DFT results

According to r2SCAN, TaTi (R-3m) has a near-Fermi-level density of states (DOS, window half-width ≈ 0.2 eV) of 1.387 states/eV per atom and an avg. Fermi velocity v<sub>F</sub> of 4.235 10⁵ m/s.
At the PET-MAD-S 1.6 (machine-learned potential) level, F<sub>4</sub>KY (R-3m) (remark: without LO-TO splitting) shows a top zone-centre optical mode of 455 cm⁻¹.
According to PBEsol, ordered Cd<sub>0.5</sub>Zn<sub>0.5</sub>S (P3m1) (-1.2% [1-100] uniaxial strain) has a mean strain normal to the load axis of 0.391 %.
According to PW91, Cl<sub>4</sub>Cs<sub>6</sub>O (R-3c) has a computed E<sub>gap</sub> of 2.08 eV.
At the PBEsol level, spinel Cr<sub>2</sub>NiO<sub>4</sub> (Fd-3m) (under biaxial strain of +4.5% in the (001) plane) shows a computed E<sub>gap</sub> of 0.00 eV. Experiment gives unstrained Cr2NiO4 (spinel, Fd-3m) an optical gap of 1.8 eV (ceramic, 298 K, UV-Vis absorption).
At the r2SCAN level, Co<sub>3</sub>GeNiSi<sub>3</sub> (Pm) (remark: doubtful: it includes the strain energy of another functional's geometry) shows an E<sub>f</sub> of -0.36 eV/atom.
At the PBEsol level, Al<sub>2</sub>CoRh (P4/mmm) shows a net magnetization of 0.03 μB per atom.
According to PBEsol, MnN<sub>2</sub>O<sub>6</sub> (Pa-3) (-2% [111] uniaxial strain) has an orientationally averaged effective hole mass (harmonic average) of 3.590 m_0, a largest single-site spin moment (m<sub>max</sub>) of 4.488 Bohr magnetons, an elastic strain energy of 0.836 meV per atom and a uniaxial normal stress (compression negative) of -0.823 GPa.
At the HSE06@PBE level, an atomically thin sheet of Bi<sub>2</sub>GeTe<sub>4</sub> (remark: doubtful) shows an electron affinity χ of 3.95 eV.
At the LDA level, As<sub>2</sub>Ga<sub>2</sub>Li (Cmmm) shows a volumetric mass density of 5.586 g/cm³, a ⟨d<sub>NN</sub>⟩ of 2.602 angstrom, a lattice parameter a of 4.843 angstrom, a length of lattice vector b of 13.31 angstrom, a c-axis length of 2.733 angstrom and a mean bond length between the Li site and its 6 nearest neighbours of 2.683 angstrom.
At the LDA level, S<sub>2</sub>Te<sub>2</sub>VW (P3m1) (under biaxial strain of +3% in the (0001) plane) shows a net magnetization of 0.10 μB per atom.
According to r2SCAN, an atomically thin sheet of ordered GaSe<sub>0.5</sub>S<sub>0.5</sub> (-1% in-plane biaxial strain) (remark: doubtful) has a VBM depth below vacuum of 6.40 eV.
According to PBE+D3, rock-salt LaP (Fm-3m) (remark: doubtful) has a near-Fermi-level density of states (DOS, window half-width ≈ 0.2 eV) of 0.095 states/eV per atom.
According to PET-OMat-S (machine-learned potential), CNb (F-43m) (+1.5% [111] uniaxial strain) has an elastic strain energy of 1.900 meV per atom and a uniaxial normal stress (compression negative) of 2.739 GPa.
According to r2SCAN, hcp Cu (P6<sub>3</sub>/mmc) (under biaxial strain of +2.4% in the (11-20) plane) has a V/N of 11.8 Å3/atom. Experiment gives unstrained Cu (Fm-3m) a volume of 11.81 Å³/atom (diffraction).
According to HSE06@PBE, ordered Sn<sub>0.5</sub>Si<sub>0.5</sub>O<sub>2</sub> (Cmmm) has a computed E<sub>gap</sub> of 4.32 eV.
According to PBE+D3(BJ), MoReTe<sub>4</sub> (Cm) (+2.25% [010]/[100] shear strain) has a near-Fermi-level density of states (DOS, window half-width ≈ 0.2 eV) of 0.446 states/eV per atom, an elastic strain energy of 0.836 meV per atom and a shear stress τ of 0.490 GPa.
According to PET-OMAD-S (machine-learned potential), C<sub>2</sub>TaTi (R-3m) has an E<sub>f</sub> of -0.88 eV/atom.
At the PBEsol level, Cu<sub>2</sub>O (Pn-3m) shows a Hill shear modulus of 5.32 GPa, an aggregate Young's modulus Y (VRH) of 15.75 GPa, a C11 of 142.8 GPa, a C12 of 125.4 GPa and a C44 of 3.78 GPa. As measured, it has a shear modulus of 10.35 GPa (Cu2O type, Hill average from single-crystal elastic constants, ultrasonic pulse), a Young's modulus of 30.12 GPa, a C11 of 121 GPa, a C12 of 105 GPa and a C44 of 13.6 GPa (cuprite, 293 K).
At the PBE level, Ba2AlTaO6 (Fm-3m) shows an E<sub>f</sub> of -3.12 eV/atom.
According to PBE, Cu<sub>2</sub>O<sub>2</sub>Pb (C2/c) (+2.25% [100]/[010] shear strain) (remark: doubtful) has an orientationally averaged effective hole mass (harmonic average) of 1.402 m_0.
According to PBE, ordered CuIn<sub>0.5</sub>Ga<sub>0.5</sub>O<sub>2</sub> (P-3m1) has a wavenumber of the lowest-lying optical phonon at the Brillouin zone centre (negative if imaginary) of 42.30 cm⁻¹.
According to PBEsol, CoGeTi (P-62m) has a lattice parameter a of 6.088 angstrom, a c-axis length of 3.719 angstrom, a volumetric mass density of 7.488 g/cm³ and a ⟨d<sub>NN</sub>⟩ of 2.438 angstrom. Experiment gives it a = 6.222, c = 3.728 Å (Fe2P type).
According to HSEsol, cubic perovskite BaO<sub>3</sub>Ru (at 2 GPa) (remark: doubtful) has a net magnetization of 0.40 μB per atom. In experiments on BaO3Ru (3C cubic perovskite, Pm-3m) at ambient pressure, the saturation moment per atom is 0.16 μB.
At the PET-OMat-S (machine-learned potential) level, ordered Ta<sub>0.5</sub>Nb<sub>0.5</sub>Rh<sub>3</sub> (P4/mmm) shows a Hill shear modulus of 142.2 GPa, an aggregate Young's modulus Y (VRH) of 357.6 GPa, a C11 of 379.7 GPa, a C12 of 179.8 GPa, a C13 of 179.8 GPa and a C33 of 378.6 GPa.
According to PBE, ordered BaZr<sub>0.5</sub>Ti<sub>0.5</sub>O<sub>3</sub> (P4/mmm) (starting from the P4/mmm structure) has a V/N of 14.0 Å3/atom.
At the HSE06@PBE level, MgO<sub>3</sub>Zn<sub>2</sub> (P3m1) shows a computed E<sub>gap</sub> of 2.94 eV. As measured, MgO3Zn2 (alloy, P63mc) has a band gap of 3.99 eV (film, optical transmission).
According to PBE+D3(BJ), ZrTe5 (Cmcm) has an E<sub>f</sub> of -0.47 eV/atom.
According to PBE, CdHfBi2 (R-3m) has a near-Fermi-level density of states (DOS, window half-width ≈ 0.2 eV) of 0.401 states/eV per atom and an avg. Fermi velocity v<sub>F</sub> of 7.243 10⁵ m/s.
According to r2SCAN+SOC, BC<sub>2</sub>Tl<sub>2</sub> (I4/mmm) has an E<sub>f</sub> of 1.14 eV/atom.
According to PET-OMAD-S (machine-learned potential), ordered PtSi<sub>0.25</sub>Ge<sub>0.75</sub> (Pm) (under biaxial strain of +1% in the (100) plane) has a V/N of 15.9 Å3/atom.
At the MACE-MPA-0 (machine-learned potential) level, HfO<sub>6</sub>Pb<sub>2</sub>Sn (Pmm2) shows a V/N of 14.5 Å3/atom.